formula & space group & case & method & remark & result & experimental value \\
\hline
Y2AuPb & P21/m & - & r²SCAN & - & formation energy per atom -0.8 eV atom⁻¹ & - \\
ordered WSi0.5Ge1.5 & Amm2 & - & SCAN & doubtful: it includes the strain energy of another functional's geometry & formation energy per atom 0.0 eV atom⁻¹ & - \\
Si2SnGe & P-4m2 & 2 + 2 superlattice & PBEsol & - & Debye temperature from elastic constants 372.5 K & - \\
perovskite-type RbNbO3 & Amm2 & - & HSE06 & doubtful & directionally averaged hole effective mass (harmonic mean) 1.629 m₀ & - \\
fluorite-type PtAl2 & Fm-3m & - & r²SCAN & - & volume 17 Å³ per atom & volume 17.20 Å³/atom (diffraction) \\
TaZrInAl & P4mm & - & SCAN & - & volume 19 Å³ per atom & - \\
Zn2SeS & P4/nmm & 2 + 2 superlattice & LDA & - & near-Fermi-level density of states (DOS, window half-width ≈ 0.4 eV) 0.265 states/eV per atom & - \\
Mg2Cd2SSe3 & Cm & - & PET-OMAD-S (machine-learned potential) & - & polycrystalline shear modulus in the Voigt-Reuss-Hill approximation 13.98 GPa; aggregate Young's modulus Y (VRH) 38.37 GPa; ν (Hill average) 0.372; longitudinal sound speed in the polycrystalline material 3.998 km/s; shear sound speed (polycrystalline) 1.805 km/s; Debye temperature from elastic constants 203.9 K & - \\
AgC2N3 & Cmcm & - & rev-vdW-DF2 & doubtful: two programs disagree under rev-vdW-DF2 & volume 14 Å³ per atom & AgC2N3 (Pnma): volume 14.53 Å³/atom (diffraction) \\
Mg2Au4AlGa & P-3m1 & 1 + 1 superlattice & optB88-vdW & - & near-Fermi-level density of states (DOS, window half-width ≈ 0.4 eV) 0.225 states/eV per atom & - \\
Rb2Al2BiAsH2 & Pm & 1 + 1 superlattice & PBEsol & - & electron effective mass m* 0.13 m₀ & - \\
GaBiSe & C2/m & - & r2SCAN+D3(BJ) & - & volume 29 Å³ per atom & - \\
Ta3Ga & Cmcm & - & PBEsol & - & volume 17 Å³ per atom & - \\
Ba2Ag4Zn2SiGe & Pmn21 & 2 + 2 superlattice & r²SCAN & - & formation energy per atom -0.2 eV atom⁻¹ & - \\
Mg4Ru2CuAg & P4/mmm & 3 + 3 superlattice & rMS-RPBEl & doubtful: it includes the strain energy of another functional's geometry & formation energy per atom 0.0 eV atom⁻¹ & - \\
TiVN2 & R-3m & 1 + 1 superlattice & PET-OMat-S (machine-learned potential) & - & formation energy per atom -1.4 eV atom⁻¹ & - \\